Simulation summary

With PBE+D3(BJ), we obtain for GaAl3Te2Se2 [P3m1, trigonal] a me* of 0.47 m_e.

Calculations on a (10-10) slab of Zr (approx. thickness 11 Å, Nb instead of the outermost Zr) with DFT-PBEsol yield a density of states within about 0.2 eV of the Fermi energy of 1.619 states/eV per atom.

Calculations on the (001) surface of TiO2 [Pnma] (18.0 Å film) with DFT-PBE yield an IP of 6.6 eV. In experiments on TiO2 (P42/mnm), the ionisation energy is 7.36 eV (single crystal, (001) face, photoelectron spectroscopy).

With DFT-PBEsol, we obtain for AlRhCo [P3m1, trigonal] a density of states within about 0.2 eV of the Fermi energy of 0.881 states/eV per atom, a mean Fermi speed of 2.944 10⁵ m/s, a spin polarization ratio near the Fermi energy of -35.57 % and a maximum spin magnetic moment on a single atom of 0.990 Bohr magnetons.

Calculations on a (100)-oriented MgSb2O6 surface [P42/mnm, tetragonal] (slab thickness = 4.7 Å) with MS2 (remark: doubtful: it includes the strain energy of another functional's geometry) yield a surface energy of 1.4 J m⁻².

Calculations on the Ag(Mg) defect (site 1 of 2) in MgS [P63mc, hexagonal] (1 in every 16 substituted) with DFT-r2SCAN yield a total spin moment ms of the cell of 1 Bohr magnetons and a maximum spin magnetic moment on a single atom of 0.215 Bohr magnetons.

With HSE06@PBE, we obtain for the Br(I) defect in yellow TlI (1 in every 12 substituted) a calculated max. energy gap near EF of 2.689 eV and a calculated HOMO-LUMO energy gap ΔEHL of 2.689 eV. Experimentally, undoped TlI (Cmcm) has a band gap of 2.87 eV (single crystal, 2 K, polarised reflectance).

Calculations on the Ga(Ge) defect (site 7 of 10) in Ge5Si [P3m1, trigonal] (with 2.5% gallium) with DFT-HSE06 (remark: doubtful) yield a total spin moment ms of the cell of 0.000 Bohr magnetons and a maximum spin magnetic moment on a single atom of 0.000 Bohr magnetons.

With PET-OMAD-S (machine-learned potential), we obtain for InScN2 [P4/mmm, tetragonal] a Debye temperature from elastic wave velocities of 609.4 K.

With DFT (LDA), we obtain for Ni3Pd2 [C2/m, monoclinic] a density of states within about 0.2 eV of the Fermi energy of 1.607 states/eV per atom, a spin polarization ratio near the Fermi energy of -76.10 % and a maximum spin magnetic moment on a single atom of 0.702 Bohr magnetons.

With SevenNet-l3i5 (machine-learned potential), we obtain for Hf8Al3Ga [P422] an aggregate shear-wave velocity VS of 1.787 km/s and a Debye temperature from elastic wave velocities of 219.8 K.

Calculations on a neutral F interstitial in CdZn2Te3 [P3m1] (24-atom cell) with DFT-PBEsol (remark: doubtful) yield a total spin moment ms of the cell of 0.209 Bohr magnetons and a maximum spin magnetic moment on a single atom of 0.023 Bohr magnetons.

With DFT-PBEsol, we obtain for the (010) surface of FeNiB2 [Amm2] (4.3 Å film) a density of states within about 0.2 eV of the Fermi energy of 0.760 states/eV per atom, a spin polarization ratio near the Fermi energy of -26.35 % and a maximum spin magnetic moment on a single atom of 1.891 Bohr magnetons.

With DFT-PBE, we obtain for MnV [Pm-3m, cubic] a lattice parameter a of 2.872 Å. In experiments on it, a = 2.9 Å (diffraction).

With DFT-r2SCAN, we obtain for Bi substituting for Sn in chalcopyrite CdSnP2 [I-42d] (1 in 8) a calculated HOMO-LUMO energy gap ΔEHL of 0.000 eV and a calculated max. energy gap near EF of 0.209 eV. Experimentally, undoped CdSnP2 (I-42d) has a band gap of 1.17 eV.

Calculations on a (100)-oriented SrHBr surface [P4/nmm, tetragonal] (slab thickness = 12.5 Å) with DFT-r2SCAN yield an IP of 5.5 eV.

With SCAN, we obtain for Li2Na2Se3S [P3m1, trigonal] (remark: doubtful: it includes the strain energy of another functional's geometry) a heat of formation of -1.0 eV/atom.

With DFT-PBEsol, we obtain for a (100)-oriented ZrO2 surface [P42/nmc, tetragonal] (slab thickness = 7.2 Å) an IP of 6.1 eV.

With DFT (LDA), we obtain for a (10-11)-oriented As3P surface [R-3m, rhombohedral] (slab thickness = 16.2 Å) (remark: doubtful: it includes the strain energy of another functional's geometry) a surface energy of 0.4 J m⁻².

With DFT-PBE, we obtain for a (100)-oriented Ni2Rh3 surface [C2/m, monoclinic] (slab thickness = 11.3 Å) an electron work function of 4.8 eV.

Calculations on a (110)-oriented NiMo surface [P4/nmm, tetragonal] (slab thickness = 11.1 Å) with DFT-PBE yield a surface energy of 2.2 J m⁻².

Calculations on PtSSe [P-3m1, trigonal] with r²SCAN+rVV10 (remark: doubtful: it relaxed to a cell whose proportions differ from the given one's by over 8%) yield a density of states within about 0.4 eV of the Fermi energy of 0.095 states/eV per atom.

With DFT-PBEsol, we obtain for the neutral V(Ti) defect in NiTiSi4 [R-3m, rhombohedral] (24-atom supercell, elemental reference states) a ΔEf of 2.7 eV.

Calculations on a (101)-oriented Mn2CsP2 surface [I4/mmm, tetragonal] (slab thickness = 11.1 Å) with DFT-PBE yield a calculated bandgap of 0.0 eV.